According to DFT-r2SCAN, Hf2Ge (I4/mcm) (+3% uniaxial strain along [110]) has a unit cell dimension a of 6.672 angstrom, a cell length c of 5.259 angstrom, a mass per unit volume of 12.20 g/cm^3, a mean nearest-neighbour distance of 2.773 angstrom, a smallest first-neighbour distance of germanium of 2.630 angstrom and a longest Ge bond length in the first coordination shell of 2.870 angstrom. Measurements on unstrained Hf2Ge (I4/mcm) find a = 6.596, c = 5.291 Å (polycrystal, X-ray powder diffraction).

According to DFT-r2SCAN, scrutinyite (lead(IV) oxide) (under uniaxial strain of -1.6% in the [100] direction) has a unit cell dimension a of 4.977 angstrom, a lattice constant b of 6.006 angstrom, a cell length c of 5.525 angstrom, a mass per unit volume of 9.620 g/cm^3, a mean nearest-neighbour distance of 2.139 angstrom and a smallest first-neighbour distance of lead of 2.139 angstrom. Experimentally, PbO2 (Pbcn) has a = 4.947, b = 5.951, c = 5.497 Å (diffraction, on the paper's own axes). Experimentally, unstrained PbO2 (α, columbite, Pbcn) has a density of 9.8 g/cm³ (X-ray density).

At the DFT-HSE06 level, As$_{2}$AuBa$_{4}$Cu (P4/mmm) shows a unit cell dimension a of 5.630 angstrom, a cell length c of 7.973 angstrom, a mass per unit volume of 6.305 g/cm^3 and a mean nearest-neighbour distance of 3.449 angstrom.

At the r2SCAN+D3(BJ) level, ZrSe2O6 (P-3m1) (-3% biaxial strain in the (0001) plane) shows a unit cell dimension a of 5.393 angstrom, a cell length c of 5.539 angstrom, a mass per unit volume of 4.108 g/cm^3, a mean nearest-neighbour distance of 1.720 angstrom, a smallest first-neighbour distance of oxygen of 1.679 angstrom and a longest O bond length in the first coordination shell of 1.679 angstrom. In experiments on unstrained ZrSe2O6 (phase not stated), the density is 4.3 g/cm³.

According to DFT-r2SCAN, Mg2Au2Ga (Immm) (+3% biaxial strain in the (010) plane) has a unit cell dimension a of 4.386 angstrom, a lattice constant b of 5.463 angstrom, a cell length c of 8.108 angstrom, a mass per unit volume of 8.756 g/cm^3, a mean nearest-neighbour distance of 2.716 angstrom and a smallest first-neighbour distance of magnesium of 2.885 angstrom.

According to DFT-r2SCAN, Al$_{5}$Ni$_{4}$Ti (P4/mmm) has a unit cell dimension a of 2.858 angstrom, a cell length c of 15.38 angstrom, a mass per unit volume of 5.516 g/cm^3, a mean nearest-neighbour distance of 2.510 angstrom, a smallest first-neighbour distance of aluminum of 2.475 angstrom and a longest Al bond length in the first coordination shell of 2.479 angstrom.

According to DFT-HSE06, YAB (Al$_{3}$B$_{4}$O$_{12}$Y) (R32) (at a pressure of 16 GPa) has a unit cell dimension a of 9.132 angstrom, a cell length c of 6.945 angstrom, a mass per unit volume of 4.023 g/cm^3, a mean nearest-neighbour distance of 1.469 angstrom, a smallest first-neighbour distance of boron of 1.351 angstrom and a longest B bond length in the first coordination shell of 1.362 angstrom. Experiment gives Al3B4O12Y (huntite type, R32) at ambient pressure a density of 3.72 g/cm³ (single crystal). Experiment gives Al3B4O12Y (huntite-type trigonal, R32) at ambient pressure a = 9.285, c = 7.23 Å (300 K, hexagonal setting, powder X-ray diffraction).

At the DFT-r2SCAN level, AsSc$_{4}$Se$_{3}$ (Cmmm) (under uniaxial strain of -1.5% in the [010] direction) shows a unit cell dimension a of 7.781 angstrom, a lattice constant b of 10.80 angstrom, a cell length c of 3.871 angstrom, a mass per unit volume of 5.019 g/cm^3, a mean nearest-neighbour distance of 2.676 angstrom and a smallest first-neighbour distance of selenium of 2.702 angstrom.